Computed values

We ran DFT-r2SCAN on a gold atom occupying a manganese lattice site in L12 MnNi3 (1 out of 8) and found that its substitution energy is 1.74 eV.

When ordered In0.5Al0.5S (Pnma) is calculated with LAK (remark: doubtful: it includes the strain energy of another functional's geometry), the formation energy is -0.97 eV/atom.

We ran HISS on a chlorine atom occupying an iodine lattice site in a sheet of ordered AuBr0.5I0.5 (1 out of 9) (remark: doubtful) and found that its electron affinity is 2.51 eV.

When Na2FeSe2 (Ibam) is calculated with DFT-r2SCAN (remark: not the ground state), the largest spin moment on one atom is 3.398 μB.

We ran DFT (LDA) on a sheet of SnGeTe3 (P-31m) (1 layer) (remark: doubtful) and found that its work function is 5.07 eV.

When Ca2VO4 (Pbam) is calculated with DFT-PBEsol, the elastic Debye temperature is 642.7 K.

When the (010) face of Pd3Au4 (Immm) (5.9 Å thick) is calculated with MS0 (remark: doubtful: it includes the strain energy of another functional's geometry), the surface energy is 1.55 J/m2.

When Ag2BiO4 (I41/a) is calculated with DFT-r2SCAN, the formation energy is -0.55 eV/atom.

When cadmium selenide (Pmmn) is calculated with evGW0@r2SCAN, the calculated widest gap near the Fermi level is 1.462 eV and the calculated gap between filled and empty levels is 1.462 eV. Measurements on CdSe (P63mc) find a band gap of 1.7 eV (300 K).

We ran DFT-r2SCAN on the (100) face of Co2PdSi2 (P4/mbm) (13.2 Å thick) (remark: doubtful: the cells may be in different spin or electronic states, so their differences needn't come from the stated change) and found that its surface energy is 2.35 J/m2.

When a silicon atom occupying an antimony lattice site in RhZnSb (F-43m) (1 out of 8) is calculated with r2SCAN+rVV10+SOC, the density of states within about 0.4 eV of the Fermi level is 0.501 states/eV per atom.

We ran r2SCAN+D3(BJ) on a tellurium atom occupying a selenium lattice site (site 3 of 4) in Mo3ReS4Se4 (P3m1) (1 out of 12) and found that its substitution energy is 0.85 eV.

When a sheet of As2Se3 is calculated with rSCAN, the electron affinity is 4.48 eV.

When the (11-20) face of Zr2Nb2CN3 (R3m) (7.9 Å thick) is calculated with SevenNet-0 (machine-learned potential), the surface energy is 1.93 J/m2.

We ran r2SCAN+D4 on an antimony atom occupying a tellurium lattice site (site 1 of 4) in ordered Cd0.8Zn0.2S0.2Te0.8 (R3m) (1 out of 16) (remark: doubtful: the moment doesn't fit the electron count, so bands are partly filled on this k-mesh) and found that its net spin moment of the cell is 0.556 μB and its largest spin moment on one atom is 0.157 μB.

We ran DFT-HSE06 on the (11-20) face of fcc gold (10.3 Å thick) and found that its calculated band gap is 0.00 eV. Experimentally, bulk Au (Fm-3m) has a band gap of 0 eV (a metal, no gap).